BaZrSn2O7 (space group C2) by PBEsol → mean atomic volume 16.0 Å³ per atom
phosphorus (P) (space group #205), under 6 GPa by LDA (remark: doubtful) → electronic density of states near the Fermi level (within about 0.4 eV) 0.329 states/eV per atom
indium(I) selenide (In2Se) (space group #12) by HSE06 (remark: doubtful: it includes the strain energy of another functional's geometry) → ΔEf -0.28 eV/atom
TiCo2Al2 (space group #160), -1% strain applied along the [0001] axis by MS0 → electronic density of states near the Fermi level (within about 0.2 eV) 0.697 states/eV per atom, spin polarization around the Fermi energy -8.21 %, max. atomic spin moment ms 1.454 μB
Ba4Pd (space group Pm-3m), on the lattice of Ba4Ni by r2SCAN → average nearest-neighbor distance ⟨dNN⟩ 3.428 angstrom, average Pd-site bond length (6 nearest neighbors) 3.166 angstrom
calcium carbide-II (space group #15) by r2SCAN → mean atomic volume 16.1 Å³ per atom; vs expt.: CaC2 (P-1): volume = 16.32 Å³/atom (diffraction)
InGa3Te2Se2 (space group #8) by r2SCAN+D3(BJ) → mean atomic volume 28.7 Å³ per atom
Sn3CuPd2 (space group #167) by r2SCAN → bulk modulus 109 GPa
Ti4SnSiC2 (space group #187), +1% strain applied along the [11-20] axis by r2SCAN → mean atomic volume 13.9 Å³ per atom
Sr2Sb3AsP2 (space group #1) by HSE06 → calculated Eg 0.46 eV
AlSiO3 (space group #162), -1% strain applied along the [1-100] axis by SCAN (remark: doubtful) → conduction-band effective mass 2.42 mₑ
H-type lanthanum disilicate, -0.8% strain applied along the [010] axis by TASK → calculated Eg 6.12 eV